Q: What does r2SCAN+U give for U2Ta6O19 [Cmcm, orthorhombic]?
A: The μ_0M_s is 0.13 T.

Task: estimate the r²SCAN result for RhPt3Sn [Cmcm, orthorhombic].
Answer: μ_0M_s 0.10 T and Fermi-level spin polarization -8 %

Task: estimate the r2SCAN+U result for Li3Cr2(PO4)2F2 [P-1, triclinic].
Answer: μ_0M_s 0.45 T

Task: estimate the r²SCAN result for KPb2OsO6 [P21/c, monoclinic].
Answer: μ_0M_s 0.075 T and Fermi-level spin polarization 100 %

Task: estimate the r²SCAN result for Co4Ni3 [Immm, orthorhombic].
Answer: μ_0M_s 1.50 T and Fermi-level spin polarization -64 %

Q: What does r2SCAN+rVV10 give for NiMnSe4 [P2/m, monoclinic]?
A: The μ_0M_s is 0.31 T and the Fermi-level spin polarization is 62 %.

Q: What does r2SCAN+U give for Ba4CrNb3O12 [Im-3m, cubic]?
A: The μ_0M_s is 0.043 T and the Fermi-level spin polarization is -100 %.

Q: What does r2SCAN+rVV10 give for C10H10CoN12O2 [P21/c]?
A: The μ_0M_s is 0.10 T.

Task: estimate the r²SCAN result for Sc3MnGa2 [Cmmm, orthorhombic].
Answer: μ_0M_s 0.30 T and Fermi-level spin polarization -33 %

Task: estimate the r²SCAN result for Y4ZrCu5 [P4/mmm, tetragonal].
Answer: μ_0M_s 0.038 T and Fermi-level spin polarization 11 %

Q: What does r²SCAN give for Zr3Fe2Zn3 [P-62m]?
A: The μ_0M_s is 0.27 T and the Fermi-level spin polarization is 19 %.

Task: estimate the r2SCAN+U result for MgV3O6 [P1, triclinic].
Answer: μ_0M_s 0.52 T

Task: estimate the r2SCAN+U+rVV10 result for RbCoPuCl6 [C2].
Answer: μ_0M_s 0.084 T

Q: What does r²SCAN give for ScNi2Pd [P4/mmm, tetragonal]?
A: The μ_0M_s is 0.12 T and the Fermi-level spin polarization is -74 %.

Task: estimate the r2SCAN+rVV10 result for Ba4Co2Se4I5 [I4/m, tetragonal].
Answer: μ_0M_s 0.023 T

Q: What does r2SCAN+U give for CuFeF6 [R-3, rhombohedral]?
A: The μ_0M_s is 0.37 T.

Q: What does r²SCAN give for Sc5ZrSn3 [P63/mcm, hexagonal]?
A: The μ_0M_s is 0.23 T and the Fermi-level spin polarization is 15 %.

Task: estimate the r2SCAN+U result for CsCr(SO4)2 [P-3].
Answer: μ_0M_s 0.19 T
As measured, CsCr(SO4)2 (P-3) has a saturation moment per atom of 0.25 μB (powder, 1.8 K, magnetisation against field).

Task: estimate the r2SCAN+rVV10 result for Tl3Mn2HfSe6 [C2/m, monoclinic].
Answer: μ_0M_s 0.36 T and Fermi-level spin polarization 89 %

Task: estimate the r²SCAN result for Fe2Pd3Cu3 [Immm, orthorhombic].
Answer: μ_0M_s 0.74 T and Fermi-level spin polarization -44 %

Task: estimate the r²SCAN result for La5Cu6 [Cmmm].
Answer: μ_0M_s 0.046 T and Fermi-level spin polarization 0.0 %

Q: What does r²SCAN give for K2Pu3O8(SeO3)2 [P-1, triclinic]?
A: The μ_0M_s is 0.20 T.

Task: estimate the r²SCAN result for PdGeIrO6 [P-31c, trigonal].
Answer: μ_0M_s 0.13 T and Fermi-level spin polarization -98 %

Task: estimate the r²SCAN result for Ag2Pt3O8 [C2/m, monoclinic].
Answer: μ_0M_s 0.14 T and Fermi-level spin polarization -41 %

Q: What does r2SCAN+rVV10 give for Tl3PaPu2Se6 [C2/m, monoclinic]?
A: The μ_0M_s is 0.39 T and the Fermi-level spin polarization is 100 %.

Task: estimate the r²SCAN result for Ti13Si3 [Pmm2, orthorhombic].
Answer: μ_0M_s 0.009 T and Fermi-level spin polarization -6 %

Q: What does r²SCAN give for PdCrO4 [I41md, tetragonal]?
A: The μ_0M_s is 0.39 T and the Fermi-level spin polarization is 100 %.

Q: What does r²SCAN give for Hf2Mn3Ge [R-3m, rhombohedral]?
A: The μ_0M_s is 0.20 T and the Fermi-level spin polarization is -18 %.

Task: estimate the r²SCAN result for Ca11Re4O24 [I41, tetragonal].
Answer: μ_0M_s 0.047 T and Fermi-level spin polarization 87 %

Q: What does r2SCAN+U give for K3Np2O5F2 [Cmcm, orthorhombic]?
A: The μ_0M_s is 0.055 T.

Q: What does r2SCAN+rVV10 give for Ba8P5Se [I-4, tetragonal]?
A: The μ_0M_s is 0.018 T and the Fermi-level spin polarization is -47 %.

Q: What does r²SCAN give for K2Cu3MgF12 [R-3m, rhombohedral]?
A: The μ_0M_s is 0.069 T and the Fermi-level spin polarization is 49 %.